We ran r2SCAN on HfNiBi [F4̄3m] and found that its calculated density is 12.35 g cm⁻³, its atomisation energy per atom is 4.67 eV atom⁻¹ and its DOS at EF is 0.56 per eV per atom.

We ran r²SCAN+U on inverse spinel Co₂MnO₄ [Imma] and found that its calculated density is 5.56 g cm⁻³.

We ran r²SCAN0 on Cs₂LiLuF₆ [Fm3̄m] and found that its calculated minimum direct band gap is 10.76 eV, its calculated density is 5.62 g cm⁻³ and its energy relative to competing phases is 33 meV per atom.

We ran PBEsol on ZrNiAl [P6̄2m] and found that its calculated density is 6.29 g cm⁻³ and its DOS at EF is 0.40 per eV per atom.

We ran HSE06 on NbOBr₂ [P1̄] and found that its calculated minimum direct band gap is 1.90 eV.

When cryolite-type Na₃MnF₆ is calculated with r²SCAN+U+rVV10, the volume per atom is 12.2 Å^3/atom. In experiments on Na3MnF6 (P21/c), the volume is 12.55 Å³/atom (diffraction).

When Rb2KRhF6 [Fm-3m] is calculated with r2SCAN, the magnetic moment per atom is 0.00 μB/atom.

We ran r2SCAN on Nb₄Co₁₇Be₈Si₁₁ [R3m] and found that its largest atomic magnetic moment is 0.54 μB, its saturation magnetic polarisation Js is 0.00 T, its magnitude of the spin polarisation P at the Fermi energy is 0.0 % and its E(lowest non-FM order) − E(FM) is -14 meV per magnetic atom.

When TlSb [Pm-3m] is calculated with LDA, the enthalpy of formation is 0.15 eV atom⁻¹.

When Pt₅HgAs [P4/mmm] is calculated with r2SCAN, the magnetic moment per atom is 0.00 μB/atom.

When La₃O₄Br [Cmcm] is calculated with r²SCAN+rVV10, the enthalpy of formation is -3.58 eV atom⁻¹.

We ran r2SCAN on ScNiSi [C2/m] and found that its volume per atom is 14.8 Å^3/atom. As measured, ScNiSi (Pnma) has a volume of 14.81 Å³/atom (diffraction).

We ran r2SCAN on KBa3CuO4 [I4mm] and found that its volume per atom is 20.5 Å^3/atom.

When ZrNb₅Ru₄ [P2/m] (spin-paired calculation) is calculated with r2SCAN, the calculated density is 9.70 g cm⁻³, the atomisation energy per atom is 6.65 eV atom⁻¹ and the DOS at EF is 0.494 per eV per atom.

When Li₂OsO₄ [P4̄2₁m] is calculated with a learned potential, which relaxed it where DFT didn't, the equilibrium volume predicted by a machine-learned interatomic potential is 9.12 Å^3/atom, the formation energy E_f from a purely MLIP-based relaxation is -1.541 eV atom⁻¹ and the energy above hull after MLIP-only relaxation is 31 meV per atom.

We ran HSE06 on ordered Ta₀.₅Nb₀.₅SCl₃ [Cc] and found that its calculated energy gap is 2.00 eV.

When MgSnO2(OH)2 [P21] is calculated with r²SCAN+rVV10, the volume per atom is 8.9 Å^3/atom.

When NbPtAl [Cmcm] is calculated with r2SCAN, the volume per atom is 15.7 Å^3/atom.

When HfNbTe [P4/nmm] is calculated with r²SCAN+rVV10, the exfoliation energy per unit area is 28.6 meV/Å^2.

We ran r2SCAN on Ag₂BaF₄ [P4/mmm] and found that its calculated energy gap is 2.18 eV.

When RbAu [Pm3̄m] (compare: elements) is calculated with PBE, the DFT-PBE atomic volume is 36.91 Å^3/atom and the energy of formation calculated with the PBE functional is -0.272 eV atom⁻¹. Measurements on it find a volume of 34.64 Å³/atom (diffraction).

We ran r²SCAN+rVV10 on Rb₆NaO₂I [Fm3̄m] and found that its enthalpy of formation is -0.96 eV atom⁻¹.

When MnSbO4 [I41md] is calculated with r²SCAN+U, the calculated density is 6.08 g cm⁻³, the energy relative to competing phases is 13 meV per atom and the DOS at EF is 0.02 per eV per atom.

When Sc₃MgH₆ [P3̄m1] is calculated with r2SCAN, the magnetic moment per atom is 0.00 μB/atom.

We ran r2SCAN on Al₃O₃(PO₄) [R3m] and found that its bulk modulus K is 188 GPa.

When Co₅Fe₄S₈ [F4̄3m] is calculated with PBE, the largest atomic magnetic moment is 1.28 μB, the saturation magnetic polarisation Js is 0.00 T, the magnitude of the spin polarisation P at the Fermi energy is 0.0 % and the E(lowest non-FM order) − E(FM) is -9 meV per magnetic atom.

We ran r2SCAN on Re₂B₃ [R3m] and found that its magnetic moment per atom is 0.00 μB/atom.

When SrSi2 [P-3m1] is calculated with derived from the RPA on formation and cohesion (on PBEsol's orbitals), the RPA formation energy of the compound per Sr atom is -1.12 eV.

We ran r²SCAN+rVV10 on CsMg3HgBi3 [Pmm2] and found that its magnetic moment per atom is 0.00 μB/atom.

When HfFe₃B₂ [P6/mmm] is calculated with r2SCAN, the volume per atom is 10.6 Å^3/atom.

When ScMo₂Al₄ [I4/mmm] is calculated with r2SCAN, the bulk modulus K is 146 GPa.

We ran DD-r²SCANH with spin-orbit coupling on KReO₄ [I4₁/amd] and found that its calculated energy gap is 8.22 eV.